## Au1 Bi1 Li2 [F$\bar{4}$3m, #216]
r2SCAN+rVV10 results
density ρ: 9.25 g cm⁻³
decomposition energy ΔE$_d$ (compound minus competing phases): 24 meV/atom
cohesive energy of the solid: 2.85 eV atom⁻¹
N(E$_F$): 0.10 per eV per atom

## Mg1 Mn1 Si2 [Pnma, #62]
DFT (r2SCAN) results
magnetic moment: 0.00 Bohr magnetons per atom

## 4H-SnS2 [P63mc]
HSE06+D3 results
calculated bandgap energy: 2.00 eV
experiment: band gap 2.22 eV (4-layer polytype, optical absorption)

## H4 O11 U3 [P1, #1]
r2SCAN+rVV10 results
ΔE$_f$: -2.46 eV atom⁻¹

## trigonal lithium hexafluorozirconate
DFT (PBE) results
bulk modulus B$_0$: 55 GPa

## K1 Mg2 P1 S1 [I4mm, #107]
DFT (r2SCAN) results
magnetic moment: 0.00 Bohr magnetons per atom

## Cl6 Th1 Tl2 [P$\bar{3}$m1, #164]
DFT (PBE) results
magnetic moment: 0.00 Bohr magnetons per atom

## Fe1 Lu1 Ni6 Sc1 [R$\bar{3}$m, #166]
DFT (r2SCAN) results
magnetic moment: 0.49 Bohr magnetons per atom

## RbSiON [Iba2]
hybrid DFT (HSE06) results
calculated smallest direct gap: 5.04 eV

## Ba2 Mg14 Pd3 [R$\bar{3}$m, #166]
DFT (r2SCAN) results
density ρ: 3.51 g cm⁻³
cohesive energy of the solid: 2.41 eV atom⁻¹
N(E$_F$): 0.47 per eV per atom

## tantalum dinitride [C2/m, #12]
DFT (r2SCAN) results
density ρ: 11.47 g cm⁻³
cohesive energy of the solid: 6.81 eV atom⁻¹
N(E$_F$): 0.009 per eV per atom

## K1 Rh1 Te2 [R$\bar{3}$m, #166]
DFT (r2SCAN) results
density ρ: 5.85 g cm⁻³
cohesive energy of the solid: 3.44 eV atom⁻¹

## B3 Cr1 O6 [P6$_3$/m, #176]
r2SCAN+U results
maximum local moment m$_{max}$: 2.42 μB
μ_0M_s: 0.00 T
energy of the lowest non-ferromagnetic order relative to the ferromagnetic state: -74 meV per magnetic atom

## Cr1 Mn1 N2 [I$\bar{4}$2d, #122]
r2SCAN+rVV10 results
volume per atom: 10.9 Å3/atom

## Cu1 F4 Ni1 [I4$_1$md, #109]
a study of an altermagnet's splitting in HSE06 (with r2SCAN's k-mesh correction) results
average altermagnetic spin splitting (HSE06): 0.031 eV

## As4 Cs1 Fe4 [Cmmm, #65]
DFT (r2SCAN) results
density ρ: 4.60 g cm⁻³
decomposition energy ΔE$_d$ (compound minus competing phases): 34 meV/atom
cohesive energy of the solid: 3.65 eV atom⁻¹
N(E$_F$): 0.22 per eV per atom

## cadmium telluromolybdate [P$\bar{4}$2$_1$m, #113]
r2SCAN+D4 results
ΔE$_f$: -1.68 eV atom⁻¹

## Ag1 Au2 K1 Se2 [P2/c, #13]
hybrid DFT (HSE06) results
calculated bandgap energy: 2.22 eV

## Ca1 Rb2 S4 Si1 [I$\bar{4}$2m, #121]
hybrid DFT (HSE06) results
calculated smallest direct gap: 4.59 eV

## Al3 Ba1 Si3 [Pm$\bar{3}$n, #223]
DFT (r2SCAN) results
density ρ: 2.95 g cm⁻³
decomposition energy ΔE$_d$ (compound minus competing phases): 119 meV/atom
cohesive energy of the solid: 3.98 eV atom⁻¹
N(E$_F$): 0.15 per eV per atom

## cubic perovskite AgNiF$_3$ [Pm$\bar{3}$m, #221]
hybrid DFT (HSE06) results
ΔE$_f$: -1.91 eV atom⁻¹

## Li3Sc3Te2O12 [R3]
G0W0 with the Bethe-Salpeter equation (from r2SCAN) results
remark: estimated for the indirect exciton, with the direct one at 5.28 eV
calculated E$_g$^opt (G0W0+BSE): 5.04 eV

## I1 O2 Pa1 [P$\bar{3}$m1, #164]
r2SCAN+rVV10 results
magnetic moment: 0.00 Bohr magnetons per atom

## Cu2 P4 Sr1 [I4/mmm, #139]
DFT (r2SCAN) results
density ρ: 4.36 g cm⁻³
decomposition energy ΔE$_d$ (compound minus competing phases): 85 meV/atom
cohesive energy of the solid: 3.76 eV atom⁻¹
N(E$_F$): 0.25 per eV per atom